Calculated properties

r2SCAN+rVV10 predicts that Sr4SeSBr4 in C2/m has a formation energy from the elements of -2.52 eV/atom.
MACE-MPA-0 (machine-learned potential) gives hexagonal Nb₂YB₆ in P6/mmm, no. 191 a formation energy from the elements of -0.71 eV/atom.
PBEsol+D3(BJ) gives monoclinic AuInI₂ in C2/m, no. 12 a formation energy from the elements of -0.38 eV/atom.
PBEsol predicts that tetragonal Ga₂La₄N in I4/mmm, no. 139 has a formation energy from the elements of -0.69 eV/atom.
HSE06 predicts that rhombohedral KNbO3 in R3m has a formation energy from the elements of -2.60 eV/atom. Experimentally, KNbO3 (orthorhombic perovskite, Amm2) has a formation enthalpy of -1336 kJ/mol (powder, 298 K, oxide melt solution calorimetry with thermochemical cycle).
HSE06 predicts that tetragonal InBiO₂S in P4mm, no. 99 (remark: doubtful: it includes the strain energy of another functional's geometry) has a formation energy from the elements of -1.12 eV/atom.
HSE06 predicts that cubic Ni₄ZrMg in F4̄3m, no. 216 has a formation energy from the elements of -0.33 eV/atom.
PBEsol predicts that NbTiCN in P-6m2 has a formation energy from the elements of -0.90 eV/atom.
AM05 gives tetragonal NbMg₄S₅ in I4/m, no. 87 (remark: doubtful: it includes the strain energy of another functional's geometry) a formation energy from the elements of -1.09 eV/atom.
r2SCAN+D3(BJ) predicts that orthorhombic NaSe in Immm, no. 71 (remark: doubtful: it includes the strain energy of another functional's geometry) has a formation energy from the elements of -0.95 eV/atom. Measurements on NaSe (P-62m) find a formation enthalpy of -194.2 kJ/mol.
MACE-MPA-0 (machine-learned potential) gives Na2Tl3Br5 in C2/m a formation energy from the elements of -1.28 eV/atom.
r2SCAN+rVV10 predicts that monoclinic Pb₂SnGeSe₈ in P2/m, no. 10 has a formation energy from the elements of -0.18 eV/atom.
revTPSS predicts that LiGaTe2 in P3m1 (remark: doubtful: it includes the strain energy of another functional's geometry) has a formation energy from the elements of -0.30 eV/atom.
MS2 gives tetragonal ZnAuAgSiSe₄ in I4̄, no. 82 (remark: doubtful: it includes the strain energy of another functional's geometry) a formation energy from the elements of -0.20 eV/atom.
r2SCAN predicts that tetragonal Al₄Ru₅Nb in P4/mmm, no. 123 has a formation energy from the elements of -0.69 eV/atom.
LDA gives cubic Cu₄AgNb in F4̄3m, no. 216 a formation energy from the elements of 0.07 eV/atom.
SCAN gives Na2CdSbH in P4/mmm a formation energy from the elements of -0.25 eV/atom.
revTPSS gives orthorhombic Al₂GaP₃ in Pmn2₁, no. 31 (remark: doubtful: it includes the strain energy of another functional's geometry) a formation energy from the elements of -0.52 eV/atom.
HSE06 gives hexagonal SnV₄C₂Se in P6̄m2, no. 187 (remark: doubtful: it includes the strain energy of another functional's geometry) a formation energy from the elements of -0.54 eV/atom.
r2SCAN gives orthorhombic ordered Ga₀.₂₅Al₀.₇₅Sb in Pmm2, no. 25 a formation energy from the elements of -0.26 eV/atom.
r2SCAN+D3(BJ) gives monoclinic In₃Se₂S₂ in C2/m, no. 12 a formation energy from the elements of -0.72 eV/atom.
PBEsol predicts that orthorhombic NiCo₅Sc₂B₄ in Cmmm, no. 65 has a formation energy from the elements of -0.61 eV/atom.
PBEsol gives monoclinic Cd₂Cs₄SeS₃ in Cm, no. 8 a formation energy from the elements of -1.03 eV/atom.
WC gives trigonal AlTlPAs in P3m1, no. 156 a formation energy from the elements of -0.11 eV/atom.